Calculated properties

GFN1-xTB (tight binding) run on Cu6Si [#166] finished: volume = 14.1 Å³ per atom
HSE06 run on Sn3Zn3Se5Te [P3m1] finished: volume = 31.1 Å³ per atom
HSE06 run on Y2SnTe4 [#2], P-1 ordering finished: volume = 34.9 Å³ per atom
PBEsol+D3(BJ) run on ordered Mg0.5Cd0.5Se [#187] finished: volume = 24.8 Å³ per atom
HSE06 run on Ba2La2ZnW2O12 [R-3] finished: volume = 13.6 Å³ per atom
HSE06 run on Ag2UO4 [#139] finished: volume = 15.6 Å³ per atom
PET-OMat-S (machine-learned potential) run on Ni6Cu5Al [#71], uniaxial strain ε = -2% along [010] finished: volume = 11.3 Å³ per atom
r2SCAN run on Sn3Hg3Se5Te [#99] finished: volume = 26.4 Å³ per atom
r2SCAN run on PbHgSeTe [#10] finished: volume = 29.4 Å³ per atom
PET-OMat-S (machine-learned potential) run on Ti5Ni2Si2Ge2 [#156] finished: volume = 15.4 Å³ per atom
SevenNet-l3i5+D3(BJ) (machine-learned potential) run on Li2O [Pnma] finished: volume = 7.2 Å³ per atom; vs expt.: Li2O (Fm-3m): volume = 8.18 Å³/atom (diffraction)
r2SCAN run on MnRhNiZn [#47] finished: volume = 12.9 Å³ per atom
r2SCAN run on PdAu [#166] finished: volume = 16.2 Å³ per atom
SevenNet-0 (machine-learned potential) run on Rh2AgGe [#225] finished: volume = 15.0 Å³ per atom
HSE06 run on NaBaAgHfS4 [#112] finished: volume = 26.0 Å³ per atom
PET-OMAD-S (machine-learned potential) run on Ta5Cd2C3 [#166] finished: volume = 14.3 Å³ per atom